First-principles data

PBEsol run on Pb₂HfSnO₆ (space group Pmm2), ε_[100] = +0.8%, uniaxial finished: direction-averaged hole mass m_h (harmonic mean) = 0.621 m0, elastic strain energy = 0.532 meV/atom, uniaxial tensile stress (negative in compression) = 1.761 GPa
MACE-MPA-0+D3(BJ) (machine-learned potential) run on In₂GaAl₃N₆ (space group P31m), ε_[0001] = -1.2%, uniaxial finished: elastic strain energy = 1.754 meV/atom, uniaxial tensile stress (negative in compression) = -3.808 GPa
HSE06@PBE run on α-germanium(II) telluride (space group R3m), (0001)-plane biaxial strain: +0.75% finished: calculated direct gap E_g,dir = 1.053 eV
PBEsol run on SrCu₂S₂ (space group I4/mmm) finished: ΔE_f = -0.96 eV/atom
revPBE run on Hf₃Nb₂WN₆ (space group Cmmm), at a pressure of 20 GPa finished: density of electronic states g(E) within roughly 0.4 eV on either side of the Fermi level = 0.403 states/eV per atom
LDA run on D023 ZrAl3 (space group I4/mmm), at 2.5 GPa finished: density of electronic states g(E) within roughly 0.2 eV on either side of the Fermi level = 0.259 states/eV per atom
PBE run on cubic Laves phase CaNi₂ finished: crystallographic density D_x = 5.600 g/cc, mean NN distance = 2.693 Å, cell length a = 7.202 Å, average distance from the Ni site to its 6 nearest neighbors = 2.546 Å; vs experiment: a = 7.251 Å (cubic Laves phase, powder, X-ray diffraction)
rev-vdW-DF2 run on ordered LaSe₀.₇₅S₀.₂₅ (space group Pm-3m) finished: ΔE_f = -2.08 eV/atom
revTPSS run on Na₂CdSe₂O₆ (space group R-3m) finished: direction-averaged hole mass m_h (harmonic mean) = 4.576 m0
LDA run on InGaAlAs₃ (space group Imm2) finished: volume = 23.9 Å^3/atom
PET-OMAD-S (machine-learned potential) run on YSc₂InN₄ (space group Pmm2), (001)-plane biaxial strain: +2% finished: elastic strain energy = 11.42 meV/atom, half-trace of the in-plane stress tensor (compression negative) = 7.255 GPa
r²SCAN run on L21 Co₂MnSi, keeping the Co₂MnGa lattice finished: net magnetic moment μ = 1.25 μB/atom; vs experiment: unstrained Co2MnSi (L2_1 Heusler, Fm-3m): saturation moment per atom 1.25 μB
GW (G0W0@PBE) run on ordered Sn₀.₂₅Ge₀.₇₅S (space group Cm) (remark: doubtful: the gap is so narrow that the bands may be crossed or inverted) finished: calculated direct gap E_g,dir = 0.131 eV; vs experiment: Sn0.25Ge0.75S (Pnma): smallest direct gap 1.43 eV (nanostructure, diffuse reflectance)
PW91 run on Cd4Al6O12S (space group I-43m) finished: calculated band-gap energy = 2.71 eV
LDA run on ordered Sn₀.₂₅Si₀.₇₅O₂ (space group C2/m), sheared by +3% between the [100] and [010] axes finished: direction-averaged hole mass m_h (harmonic mean) = 1.427 m0
r²SCAN run on ordered NbSe₀.₅Te₁.₅, isolated sheet, +1.6% uniaxial strain along the shortest lattice vector, other dimensions fixed finished: density of electronic states g(E) within roughly 0.2 eV on either side of the Fermi level = 0.690 states/eV per atom, elastic strain energy = 1.964 meV/atom, uniaxial stress as force per unit width (positive for tension) = 1.219 N/m